ErNb6Sn5 (R-3m): calculated and measured properties

Volume. Calculations give 20.84 Å³/atom with DFT-r2SCAN. Experiment gives 20.46 Å³/atom (293 K, diffraction).